According to r2SCAN, P substituting for C in Zr3CN2 in P-1 (1 in 4) has a mean density of states in a window of roughly ±0.4 eV centred on EF of 0.293 states/eV per atom.

At the r2SCAN level, Sr2Br3I in P-6m2 shows an a-axis length of 5.287 Å, a unit cell dimension c of 12.19 Å, a mass density of 3.050 g cm⁻³, a mean nearest-neighbour (NN) spacing of 3.010 Å and an average nearest-neighbor distance around Br (CN = 2) of 3.012 Å.

According to LDA, chlorine replacing sulfur (Cl_S) in Pb2SSe in R-3m (on 1 of 7 sublattice sites) has a calculated energy separation between the highest filled and lowest empty states of 0.000 eV.

According to EAM (force field), Co2FeAl in P4/mmm has a single-crystal elastic constant C44 of 93.14 GPa.

According to GFN1-xTB (tight binding), zinc-blende indium phosphide in F-43m has an atomic volume of 26.7 Å^3/atom. In the lab, InP (F-43m) shows a volume of 25.41 Å³/atom (diffraction).

At the PBEsol level, the (11-20) surface of Sc2O3 (scandium oxide) in R3m (10.2 Å thin film) shows an E_vac − E_CBM of 1.50 eV.

According to PBE, the (11-20) surface of PbSnSeTe in R3m (8.9 Å film) has a mean nearest-neighbour (NN) spacing of 2.871 Å, a film thickness (nucleus to nucleus) of 6.947 Å and a min. internuclear distance of 2.779 Å.

According to PBE, Al5P2As3 in R3m has an a-axis length of 3.987 Å and a unit cell dimension c of 48.84 Å.

At the PBEsol level, zirconium replacing yttrium (Zr_Y) in LaYO3 (lanthanum yttrium oxide) in P3m1 (on 1 of 6 sublattice sites) shows a ΔE_sub of 2.15 eV.

According to SCAN, HfPdSi in Pnma (remark: doubtful: it includes the strain energy of another functional's geometry) has an E_f of -1.00 eV/atom.

According to r2SCAN+rVV10, Ca3S2Se in P-6m2 has an electron effective mass m* of 0.60 m0.

According to PBE+D3(BJ), Mo2S2SeTe in P3m1 has an a-axis length of 3.261 Å and a unit cell dimension c of 12.63 Å.

According to r2SCAN, the (11-20) surface of In4AlAs2Sb3 in R3m (9.0 Å thin film) has an E_vac − E_CBM of 3.85 eV.

At the HSE06@PBE level, fluorine replacing oxygen (F_O) (site 2 of 3) in β-lithium phosphate in Pmn2_1 (on 1 of 16 sublattice sites) (remark: doubtful) shows a calculated largest eigenvalue gap in the neighborhood of the Fermi level of 2.776 eV. In the lab, undoped Li3PO4 (γ, Pnma) shows a band gap of 8.0 eV (single crystal).

According to r2SCAN, a neutral phosphorus vacancy defect (v_P) in Al2PAs in R3m (simulation box of 28 atoms) has an average outward displacement of the defect's nearest neighbors of -0.154 Å and a largest displacement of a host atom of 0.514 Å.

At the PBE level, orthorhombic rhodium germanide shows a mean density of states in a window of roughly ±0.2 eV centred on EF of 0.502 states/eV per atom.